DFT results

Calculations on W₂LaNaO₈ [I4̄] with PBEsol yield a calculated direct band gap of 4.092 eV. In experiments on W2LaNaO8 (I41/a), the optical gap is 4.07 eV (powder, UV absorption spectroscopy). Calculations on Ga₃InTe₄ [P3m1] with PET-OMAD-S+D3(BJ) (machine-learned potential) yield an elastic stiffness coefficient c44 of 15.81 GPa and a Poisson's ratio νH in the Hill approximation of 0.261. Calculations on TaW₂ZrSi₄ [Pm] with AM05 yield a mean atomic volume of 15.0 Å³/atom. Calculations on FePd3Cu3Al [P-4m2] with PET-OMat-S (machine-learned potential) yield a lowest Γ-point phonon frequency excluding acoustic modes (imaginary reported as negative) of 91.91 cm⁻¹. With r²SCAN, we obtain for half-Heusler SnAuSc [F4̄3m] (+3% uniaxial strain along [001]) an E_strain of 6.008 meV/atom and a uniaxial stress σ (positive in tension) of 2.824 GPa. With PBE, we obtain for SiGe [P-6m2] a lowest Γ-point phonon frequency excluding acoustic modes (imaginary reported as negative) of 70.49 cm⁻¹. With HSE06, we obtain for CdZrCSe [P3m1] a calculated VBM–CBM gap of 1.55 eV. With PBE+U, we obtain for PbFeBiO₅ [C2/m] an a of 11.86 angstrom, a b lattice parameter of 6.011 angstrom, a c-axis length of 6.738 angstrom and a conventional unit cell angle β of 96.50 degrees. Calculations on Mo₂S₃Se [P3m1] (+1% uniaxial strain along [11-20], other dimensions held) with GW (G0W0 from PBE) yield a calculated VBM–CBM gap of 1.12 eV. In the lab, Mo2S3Se (alloy, P63/mmc) shows an optical gap of 1.79 eV (1 layer, photoluminescence). With CHGNet 0.3.0 (machine-learned potential), we obtain for ZnCdMg₆Se₈ [Cmmm] (+0.5% biaxial strain in the (100) plane) a mean atomic volume of 21.1 Å³/atom. Calculations on Si₇C₆Ge [Cm] with GFN1-xTB (tight binding) yield a calculated VBM–CBM gap of 0.00 eV. Calculations on NbSe₂Br₂ [C2/m] with HSE06@PBE yield a calculated VBM–CBM gap of 1.23 eV.